{"compound": "WS2", "space_group": "P63/mmc", "method": "GFN1-xTB (tight binding)", "average volume per atom [A^3/atom]": 17, "experiment": "volume 17.68 Å³/atom (diffraction)"}
{"compound": "HfSSe", "space_group": "P3m1", "method": "PBE+D3(BJ)", "average volume per atom [A^3/atom]": 23}
{"compound": "Mg2SnGeO6", "space_group": "Pm", "system": "2 + 2 superlattice", "method": "GGA-PBEsol", "average volume per atom [A^3/atom]": 11}
{"compound": "ordered Al₀.₅Ga₀.₅P", "space_group": "P3m1, no. 156", "system": "(2+2) SL", "method": "GFN1-xTB (tight binding)", "average volume per atom [A^3/atom]": 22}
{"compound": "HfSiC2", "space_group": "P63mc", "method": "PET-OMat-S (machine-learned potential)", "average volume per atom [A^3/atom]": 13}
{"compound": "Ta₃Nb₃C₂N₄", "space_group": "Pmm2, no. 25", "system": "(2+2) SL", "method": "DFT-LDA", "average volume per atom [A^3/atom]": 11}
{"compound": "SnPbSi₂Ge₄", "space_group": "P3m1, no. 156", "system": "(1+1) SL", "method": "PET-OMAD-S (machine-learned potential)", "average volume per atom [A^3/atom]": 25}
{"compound": "InGaAsP", "space_group": "Pmm2, no. 25", "system": "(1+1) SL", "method": "MACE-MPA-0 (machine-learned potential)", "average volume per atom [A^3/atom]": 25}
{"compound": "epsilon-titanium hydride", "space_group": "I4/mmm, no. 139", "method": "MACE-MPA-0 (machine-learned potential)", "remark": "doubtful: it relaxed to a cell whose proportions differ from the given one's by over 8%", "average volume per atom [A^3/atom]": 7, "experiment": "volume 7.25 Å³/atom (diffraction)"}
{"compound": "BaSrCuO₂Te", "space_group": "P4/mmm, no. 123", "system": "(2+2) SL", "method": "MACE-MPA-0 (machine-learned potential)", "average volume per atom [A^3/atom]": 21}
{"compound": "bismuth oxysulfide", "space_group": "I4/mmm, no. 139", "method": "MACE-MPA-0 (machine-learned potential)", "average volume per atom [A^3/atom]": 18}
{"compound": "HfMoV₂O₈", "space_group": "C222, no. 21", "system": "(2+2) SL", "method": "GGA-PBEsol", "average volume per atom [A^3/atom]": 12}
{"compound": "Ni2SnBi", "space_group": "P-6m2", "system": "3 + 3 superlattice", "method": "MACE-MPA-0 (machine-learned potential)", "average volume per atom [A^3/atom]": 19}
{"compound": "Ag₂Cu₄SnAu", "space_group": "P3m1, no. 156", "system": "(2+2) SL", "method": "GGA-PBEsol", "average volume per atom [A^3/atom]": 15}
{"compound": "tungsten mononitride", "space_group": "P6₃/mmc, no. 194", "method": "PET-OMat-S (machine-learned potential)", "average volume per atom [A^3/atom]": 10, "experiment": "WN (P-6m2): volume 10.23 Å³/atom (diffraction)"}
{"compound": "ordered Hf₁.₅Zr₁.₅O", "space_group": "P321, no. 150", "system": "(1+1) SL", "method": "SevenNet-l3i5 (machine-learned potential)", "average volume per atom [A^3/atom]": 18}
{"compound": "PtNiSi₂", "space_group": "Pmn2₁, no. 31", "method": "GGA-PBE", "average volume per atom [A^3/atom]": 14}
{"compound": "hcp iridium", "method": "GGA-PBE", "average volume per atom [A^3/atom]": 15, "experiment": "Ir (Fm-3m): volume 14.15 Å³/atom (diffraction)"}
{"compound": "MgCu₂Si", "space_group": "P6₃/mmc, no. 194", "method": "MACE-MPA-0 (machine-learned potential)", "average volume per atom [A^3/atom]": 14}
{"compound": "calcium hydride", "space_group": "Fm3̄m, no. 225", "method": "PBE+D3(BJ)", "average volume per atom [A^3/atom]": 13, "experiment": "CaH2 (Pnma): volume 11.98 Å³/atom (diffraction)"}
{"compound": "TaNbW₂S₄Se₄", "space_group": "Pm, no. 6", "system": "(2+2) SL", "method": "PBE+D3(BJ)", "average volume per atom [A^3/atom]": 19}
{"compound": "TcNi", "space_group": "P4/nmm", "system": "2 + 2 superlattice", "method": "PET-OMat-S (machine-learned potential)", "average volume per atom [A^3/atom]": 13}
{"compound": "HfTiZr₂N₄", "space_group": "P6̄m2, no. 187", "system": "(2+2) SL", "method": "PET-OMAD-S (machine-learned potential)", "average volume per atom [A^3/atom]": 11}
{"compound": "ordered Mo₀.₅W₀.₅N", "space_group": "P3̄m1, no. 164", "system": "(3+3) SL", "method": "PET-OMat-S (machine-learned potential)", "average volume per atom [A^3/atom]": 10}